Computed values

According to rev-vdW-DF2, CO2 in Pnma (at 1 GPa) has a volume of 13.1 Å³/atom. Experimentally, CO2 (Pa-3) at ambient pressure has a volume of 14.82 Å³/atom (150 K, diffraction).